Calculated properties

TlAgSe (P4/nmm, tetragonal) was studied in PBEsol, where its volume equals 24 Å³ per atom. In experiments on TlAgSe (Pnma), the volume is 25.11 Å³/atom (diffraction).
Y2ZnPt3 (R-3m, rhombohedral) was studied in PET-OMat-S (machine-learned potential), where its volume equals 19 Å³ per atom.
BaPtSn2Si (I4mm, tetragonal) was studied in PET-OMat-S (machine-learned potential), where its volume equals 25 Å³ per atom.
ordered Ta0.5Nb0.5Co3Al2 (I4/mmm, tetragonal) (-0.75% (001) biaxial strain) was studied in r2SCAN+rVV10, where its volume equals 12 Å³ per atom.
B2 RhHf was studied in SOGGA11, where its volume equals 18 Å³ per atom. In experiments on RhHf (Pm-3m), the volume is 16.80 Å³/atom (diffraction).
Within BEEF-vdW, Ti2VSi2 (P4/mbm, tetragonal) (uniaxially strained by -1% along [110]) is found to have a volume of 14 Å³ per atom.
Within PET-OMat-S+D3(BJ) (machine-learned potential), La2H2ClI3 (P3m1) is found to have a volume of 27 Å³ per atom.
Within r2SCAN, Fr2AgScBr2Cl4 (I4/mmm, tetragonal) is found to have a volume of 31 Å³ per atom.
Within r2SCAN, orthorhombic calcium metagermanate perovskite (-2.25% (100) biaxial strain) is found to have a volume of 10 Å³ per atom. Experimentally, unstrained CaGeO3 (Pnma) has a volume of 10.32 Å³/atom (diffraction).
Na2LiAsSe4 (I-4, tetragonal) was studied in LDA, where its volume equals 24 Å³ per atom.
ScIn2N3 (P-3m1) (-1% biaxial strain in the (0001) plane) was studied in r2SCAN, where its volume equals 12 Å³ per atom.
Within PBEsol, Rb2HOBr (P21/m, monoclinic) (uniaxially strained by -0.5% along [001]) is found to have a volume of 26 Å³ per atom.
Within PBEsol, Y6Sb3TeSe2 (C2/m) is found to have a volume of 27 Å³ per atom.
NbReS3Se (P3m1, trigonal) was studied in HSE06+D3(BJ), where its volume equals 18 Å³ per atom.
Sn9C (R3m, rhombohedral) was studied in LDA, where its volume equals 30 Å³ per atom.
Within vdW-DF3-opt2, delafossite PtCoO2 (under 10 GPa pressure) is found to have a volume of 10 Å³ per atom.
Within r2SCAN, NiPtB2 (I-4m2, tetragonal) (under 4.5 GPa pressure) is found to have a volume of 12 Å³ per atom.
YCuS2 (Cm, monoclinic) was studied in PBEsol, where its volume equals 19 Å³ per atom. Experiment gives YCuS2 (Pnma) a volume of 21.06 Å³/atom (diffraction).
Hg5S2Te3 (Imm2) was studied in N12, where its volume equals 31 Å³ per atom.
Within r2SCAN, Li3Cu2 (Fmmm, orthorhombic) is found to have a volume of 15 Å³ per atom.
Within PBEsol, In2AlP2As (P3m1, trigonal) (-3% (0001) biaxial strain) is found to have a volume of 24 Å³ per atom.
Within LDA, zinc-blende cadmium(II) telluride (under 2 GPa pressure) is found to have a volume of 31 Å³ per atom. When CdTe (F-43m) at ambient pressure is measured, the volume is 34.01 Å³/atom (diffraction).
Sc3IrGa5 (P-62m, hexagonal) was studied in LDA, where its volume equals 17 Å³ per atom.
LaYAgZn (F-43m, cubic) was studied in r2SCAN, where its volume equals 25 Å³ per atom.
ordered Hf0.5Zr0.5Mo2 (F-43m, cubic) was studied in r2SCAN, where its volume equals 18 Å³ per atom.
Within PBEsol, MgZn7S8 (P3m1) is found to have a volume of 20 Å³ per atom.
MnFeInGa (Pmmm) (-2% biaxial strain in the (010) plane) was studied in r2SCAN, where its volume equals 15 Å³ per atom.
Within SCAN, ordered Zr0.5Ti0.5Cu2In (P4/mmm, tetragonal) is found to have a volume of 15 Å³ per atom.
Na3NbSe4 (I-43m, cubic) was studied in r2SCAN, where its volume equals 26 Å³ per atom.
Within r2SCAN, NaMgP (P4/nmm, tetragonal) is found to have a volume of 21 Å³ per atom.
Within r2SCAN, ordered Ba0.5Sr0.5Mg (P4/mmm, tetragonal) is found to have a volume of 39 Å³ per atom.
FePd (Fddd) was studied in SevenNet-l3i5 (machine-learned potential), where its volume equals 14 Å³ per atom.